Simulation summary

| formula | space group | case | theory | result | lab value |
|---|---|---|---|---|---|
| GeSi2C2Sn | P3m1 | - | DFT (PBEsol) | volume per atom 15.4 Å^3/atom | - |
| monoclinic Li3Mn2Ni5O12 (lithium manganese nickel oxide) | #5 | - | PBE+U | volume per atom 9.5 Å^3/atom | - |
| tetragonal BaPbRu2O6 (barium lead ruthenium oxide) | #121 | - | DFT (LDA) | total magnetic moment per atom 0.27 μB per atom | - |
| orthorhombic Sb2WO6 | #41 | +4.5% biaxial strain parallel to (010) | HSE06@PBE | calculated lowest direct band-gap energy E_dir 3.320 eV | Sb2WO6 (P-1): band gap = 2.38 eV (nanostructure, UV-vis absorption edge of a suspension) |